Simulation summary

1. arsenic nitride (AsN) [P6₃mc, no. 186]: r2SCAN+rVV10 mean atomic volume 16.9 Å³/atom
2. AcAl₄ [Imma, no. 74]: r2SCAN magnetization M 0.00 μB/atom
3. Be₂Ga₅P₅Se₂ [Pmn2₁, no. 31]: a search for surface states (r2SCAN) (remark: may differ on a face or cut of like energy) theoretical extent of unoccupied surface states into the band gap 0.04 eV, theoretical extension of filled surface states into the gap from the valence band edge 0.00 eV, theoretical energy range of the band gap covered by surface states 0.04 eV
4. LaCdPSe [P3m1, no. 156], elements: metals: r2SCAN+rVV10 minimum swap energy ΔE_swap over pairs of unlike atoms 1.83 eV
5. Cs₂Sc₆Te₉ [P6̄2m, no. 189]: r2SCAN+rVV10 crystallographic density D_x 4.94 g/cm^3, decomposition energy (negative if stable) 14 meV/atom, cohesive energy (E_coh) 4.36 eV/atom, density of states at the Fermi energy 0.40 per eV per atom
6. TlLaTe₂ [R3̄m, no. 166], start: r²SCAN: GW (G0W0@r2SCAN) theoretical E_g 1.54 eV
7. Li4CaO [P4/nmm]: r2SCAN E_f -1.03 eV/atom
8. Ti₄C₃N [I4/mmm, no. 139], Cu as a dilute alloying solute: r2SCAN solution energy of Cu relative to its pure element 2.58 eV, enthalpy of dissolution per Cu atom at saturation 2.58 eV, volume change per Cu solute atom 8.8 Å3, excess of the dissolution enthalpy at saturation over its element-referenced value 0.00 eV
9. Ba₁₆Y₇CuMo₈O₄₈ [I4mm, no. 107]: r2SCAN+U (remark: the magnetic order is undecided) magnetization M 0.00 μB/atom
10. MgAl₃SnN₅(100) surface [I4̄, no. 82]: r2SCAN ionization potential (IP) 4.96 eV
11. GdSb8(BF4)7F36 [Pm], (010) surface: r2SCAN+rVV10 surface energy γ 0.05 J m⁻²
12. LiAgInAlO₄ [P2₁/m, no. 11]: r2SCAN bulk modulus B 128 GPa
13. Pd₅B₂(101̄1) surface [P3̄m1, no. 164]: r2SCAN work function φ 4.83 eV
14. Sb2(PO4)2(P2O7) [P-3]: r2SCAN+rVV10 magnetization M 0.00 μB/atom
15. ilmenite TiSnO₃: G0W0 with the Wannier-Mott model (from r2SCAN) (remark: estimated for the indirect exciton, with the direct one at 2.79 eV, and with the binding by the Wannier-Mott model) theoretical optical bandgap at the G0W0/BSE level 2.34 eV; vs expt.: band gap = 1.82 eV (powder, diffuse reflectance)
16. trivanadium heptoxide (V₃O₇) [C2, no. 5]: r2SCAN crystallographic density D_x 3.98 g/cm^3, decomposition energy (negative if stable) 62 meV/atom, cohesive energy (E_coh) 5.86 eV/atom, density of states at the Fermi energy 0.23 per eV per atom; vs expt.: V3O7 (C2/c): density = 3.46 g/cm³ (single crystal, macroscopic density)
17. AgZr₇S₁₄ [P3̄, no. 147]: r2SCAN+rVV10 E_f -1.69 eV/atom
18. IrSiS(111̄) surface [P2₁/c, no. 14]: r2SCAN+rVV10 surface energy γ 1.70 J m⁻²
19. CsGa₂Ta₈Te₈ [P4/m, no. 83]: r2SCAN theoretical E_g 0.00 eV
20. CsIr₂As₂ [I4/mmm, no. 139]: r2SCAN E_f -0.57 eV/atom
21. BiBTeO5 [P-1]: r2SCAN E_f -1.52 eV/atom
22. Cu₃POSe₃ [Cm, no. 8]: r2SCAN r2SCAN-calculated ε_inf 9.00
23. Be₂GaPN₄ [Pc, no. 7], interstitial sodium atom: the study of a defect (r2SCAN, against HSE06's band edges) energy of formation of the defect with the Fermi energy at the gap centre, in the growth limit that favours it 5.28 eV, formation energy of interstitial Na at mid-gap, referenced to elemental Na 5.04 eV
24. Li₂GaAlO₄ [P2/m, no. 10]: r2SCAN magnetization M 0.00 μB/atom